DFT results

[SevenNet-0 (machine-learned potential)] B2 cesium fluoride: C11 = 59.96 GPa, C12 = 4.65 GPa, C44 = -0.65 GPa
[MACE-MPA-0 (machine-learned potential)] NaLuZr2O6 in Fm-3m (remark: without LO-TO splitting): highest phonon wavenumber at q = 0 (without LO–TO splitting) = 880 1/cm
[r²SCAN] Fe2N (diiron nitride) in P-31m: electronic DOS in a window of about ±0.2 eV centered on the Fermi energy = 0.853 states/eV per atom, spin polarization around the Fermi energy = -32.52 %, largest atomic spin magnetic moment = 2.141 Bohr magnetons [experiment: Fe2N (Pbcn): ordered moment = 0.06 μB (for Fe, average moment per Fe)]
[r2SCAN+D3(BJ)] BaS2 (barium disulfide) in Cmce: density = 3.709 g/cm3, mean NN distance = 2.461 angstrom, unit-cell parameter a = 16.42 angstrom, b-axis length = 9.389 angstrom, c-axis lattice parameter = 9.359 angstrom, closest interatomic contact involving barium = 3.148 angstrom [experiment: BaS2 (YbS2 type, C2/c): density = 3.84 g/cm³ (single crystal, X-ray density, X-ray diffraction)]
[r2SCAN+rVV10] HfSn3O8 in I-42m, external pressure of 10 GPa: conduction-band effective mass = 0.27 m₀
[CHGNet 0.3.0 (machine-learned potential)] 2H-LiNbS2, ε_[11-20] = -3.6%, uniaxial (remark: without LO-TO splitting): highest phonon wavenumber at q = 0 (without LO–TO splitting) = 325 1/cm
[HSE06] Mg3SnO4, atomically thin sheet (remark: doubtful): conduction band minimum below the vacuum level = 2.73 eV
[MS2] SnSi3Ge4 in Amm2: calculated band gap Eg = 0.38 eV
[r²SCAN] HfZrTi2S8 in C222: volume per atom = 22.1 A^3/atom
[PBEsol] Co4B3 in C2/c, at 7.5 GPa: spin polarization around the Fermi energy = -15.86 %, largest atomic spin magnetic moment = 0.199 Bohr magnetons
[PBE+U] Eu2Tl2In in Pbam: net magnetization = 0.00 μ_B/atom
[r2SCAN+rVV10] AlN (aluminum nitride) in P-6m2: frequency of the lowest Γ-point optical mode (negative values denote imaginary frequencies) = -249.5 1/cm
[PBEsol] Na2H2AsI in Pm: formation energy from the elements = -0.59 eV atom⁻¹
[SevenNet-0 (machine-learned potential)] LuHgSn in F-43m: volume per atom = 26.7 A^3/atom
[HSE06] Hg3Zn3SeTe5 in P3m1: calculated band gap Eg = 0.53 eV
[SevenNet-l3i5 (machine-learned potential)] Na3NbO8 in I-42m (remark: without LO-TO splitting): highest phonon wavenumber at q = 0 (without LO–TO splitting) = 938 1/cm